Crystal, Symmetry, System, Method, Volume [Å³ per atom], observed
cubic perovskite CsAuBr3, -, -, rev-vdW-DF2, 31.4, -
UWO6, "P1, #1", -, r²SCAN+U, 15.1, -
Ba2AuP, "Fm-3m, #225", -, r²SCAN+rVV10, 29.9, -
La3Sb2Te3, "I4/mmm, #139", -, r²SCAN+rVV10, 33.3, -
Sc3Te2Se, I4/mmm, -, r²SCAN+rVV10, 23.6, -
Sc3V5N, "P4/mmm, #123", -, DFT-r2SCAN, 15.5, -
Mg3B2, "R-3m, #166", -, r²SCAN+rVV10, 14.5, -
Cs6GaSb3, P63/mmc, -, HSE06+D3, 41.5, Cs6GaSb3 (P21/m): volume = 44.01 Å³/atom (diffraction)
Th4C3, "Pm-3m, #221", spin-paired calculation, DFT-r2SCAN, 21.6, -
GaAl2N3, "P6_3mc, #186", -, DFT-HSE06, 10.7, -
Cs2In2O3, "P2_13, #198", -, r²SCAN+rVV10, 22.5, -
Y2RhTa3O6F12, "P-3, #147", -, r²SCAN+rVV10, 14.4, -
Ti7O9N2, "C2/m, #12", -, DFT-r2SCAN, 10.8, -
Sc3HfN4, C2/m, -, DFT-r2SCAN, 11.4, -
RbPd2P2, "Cmcm, #63", -, DFT-r2SCAN, 23.6, -
YCuO2, "P2/c, #13", -, r²SCAN+U, 14.5, -